In6Se7 (space group No. 11), at p = 2 GPa / LDA / calculated VBM–CBM gap: 0.0 eV; vs expt.: In6Se7 (P21/m) at ambient pressure: band gap 0.52 eV (thermal activation of intrinsic conductivity)
As2GaIn (space group No. 156) / mBJ / calculated VBM–CBM gap: 0.6 eV; vs expt.: Ga0.5In0.5As (alloy, F-43m): band gap 0.75 eV
CuPt-ordered GaAlAs2 (space group R3m), -1.5% uniaxial strain along [0001] / PBE / ΔE vs. the undeformed cell: 2.062 meV atom⁻¹ / uniaxial stress (+ tensile, − compressive): -1.824 GPa
Sc12MnCoTe4 (space group P-62m), +0.75% biaxial strain in the (0001) plane / PBEsol / a-axis length: 7.681 Å / unit cell dimension c: 7.445 Å / density: 5.081 g cm⁻³ / mean NN distance: 2.807 Å / distance from cobalt to the closest atom in its first coordination shell: 2.581 Å / d_max from Co to its first coordination shell: 2.581 Å
A15 Ta3Au (space group Pm-3n) / PBEsol / near-Fermi-level density of states (DOS, window half-width ≈ 0.2 eV): 1.472 states/eV per atom
NaBiO2 (space group P4mm), at 7.5 GPa / PBE / a-axis length: 4.068 Å / unit cell dimension c: 3.361 Å / density: 7.881 g cm⁻³ / mean NN distance: 2.236 Å / distance from sodium to the closest atom in its first coordination shell: 2.283 Å / d_max from Na to its first coordination shell: 2.283 Å
Hf2N4TiZr (space group No. 25) / PBE / d_max from N to its first coordination shell: 2.311 Å
Hf5N6Zr (space group No. 10), (001)-plane biaxial strain: +2% / r²SCAN / cell volume per atom: 12 Å³ per atom
ScN (space group P63/mmc), started as NiAs type / PBE / θ_D from the mean sound velocity: 783.1 K; vs expt.: ScN (Fm-3m): Debye temperature 721 K
MgSeTeZn (space group No. 25) / r²SCAN (remark: without LO-TO splitting) / top zone-centre optical mode: 287 cm^-1
Al2InS6Sc (space group No. 8) / PBEsol / calculated minimum direct energy gap: 1.577 eV
CaH12I2O6 (space group No. 150), keeping the CaH12O6Br2 lattice / HSE06 / calculated minimum direct energy gap: 5.040 eV
AlGaIn2O6 (space group No. 187), at p = 3 GPa / MS2 / calculated VBM–CBM gap: 1.9 eV
Ga2NP (space group R3m), -0.8% uniaxial strain along [0001] / PBEsol / a-axis length: 3.517 Å / unit cell dimension c: 17.34 Å / density: 4.948 g cm⁻³ / mean NN distance: 2.060 Å / distance from nitrogen to the closest atom in its first coordination shell: 1.946 Å / d_max from N to its first coordination shell: 2.101 Å
tungsten disulfide (space group No. 194), +3% (0001) biaxial strain, out-of-plane dimension fixed / PBE+D3(BJ) / ε(0): 12
sellaite (magnesium fluoride) / PBEsol / Hill shear modulus: 50.60 GPa / Young's modulus (Voigt–Reuss–Hill average): 129.8 GPa / C11: 133.8 GPa / C12: 90.12 GPa / C13: 63.86 GPa; vs expt.: shear modulus 53.9 GPa, Young's modulus 110 GPa, C11 138 GPa (single crystal), C12 88 GPa (single crystal), C13 61.5 GPa (tetragonal, single crystal, 298 K)